DFT results

| Crystal | Symmetry | Case | measured | Functional | Remark | Result |
|---|---|---|---|---|---|---|
| Sr2Ca2Bi2S | I4/mmm | - | - | HSE | - | a 5.229 angstrom; length of lattice vector c 17.42 angstrom; density 4.920 g/cc; average nearest-neighbor distance 2.953 angstrom; minimum distance from Bi to its nearest neighbors 3.388 angstrom; maximum first-shell bond length around bismuth 3.769 angstrom |
| ordered W0.5Mo0.5Si2 | P4/nmm | - | - | DFT-LDA | - | D(E) averaged from about 0.4 eV below to about 0.4 eV above E_F 0.110 states/eV per atom |
| Cd2GeTe4 | I-4 | - | - | HSE | - | calculated minimum direct band gap 1.317 eV |
| ScAl3 (scandium trialuminide) | R-3m | - | - | revTPSS | - | D(E) averaged from about 0.4 eV below to about 0.4 eV above E_F 0.336 states/eV per atom |
| Ru3CuAl4 | Pmmm | - | - | BLYP | - | D(E) averaged from about 0.2 eV below to about 0.2 eV above E_F 0.247 states/eV per atom |
| CrMn2Ni | P4/mmm | +1.5% [100] uniaxial strain | - | r²SCAN | doubtful; without LO-TO splitting | highest optical phonon frequency at Γ 255 cm^-1 |
| BaLa2SnO6 | R3 | -1.5% [0001] uniaxial strain | - | r²SCAN | - | average Poisson strain 0.337 % |
| rhombohedral boron nitride | - | biaxial ε_∥ = -1.5%, (0001) plane | BN (hexagonal (layered), P63/mmc): smallest direct gap = 6.42 eV (film, 300 K, photocurrent excitation spectroscopy) | rMS-RPBEl | - | calculated minimum direct band gap 5.238 eV |
| FeIrCu2 | P4mm | - | - | GGA-PBEsol | not the ground state | polycrystalline P-wave velocity 4.951 km/s; v_t (polycrystal) 2.903 km/s; elastic Debye temperature θ_D 420.2 K |
| NbAg4 | I4/m | - | - | PET-OMat-S (machine-learned potential) | - | average volume per atom 17.8 Å3/atom |
| AlB2N2P | I-4m2 | - | - | PET-OMAD-S (machine-learned potential) | - | average volume per atom 9.3 Å3/atom |
| K5AgO2Po | P4/mmm | - | - | r²SCAN+D3(BJ)-ATM | - | hole effective mass (harmonic mean over directions) 1.551 mₑ |
| silicon-III | - | +5.4% shear, axes [001] and [110] | - | r²SCAN | - | E(ε) − E(0) 12.30 meV atom⁻¹; shear stress 3.993 GPa |
| Fe2Si | P-3m1 | +2.25% shear strain between [0001] and [11-20] | - | PBEsol+SOC | - | net spin moment 0.67 μB per atom |
| ordered ZnS0.2Te0.8 | Imm2 | - | - | GGA-PBEsol | - | calculated band gap 0.94 eV |
| Au2CuAl | Cmmm | same cell size and shape as Pd2CuAl | - | LDA (VWN) | - | D(E) averaged from about 0.2 eV below to about 0.2 eV above E_F 0.254 states/eV per atom; mean Fermi velocity ⟨v_F⟩ 10.90 10⁵ m/s |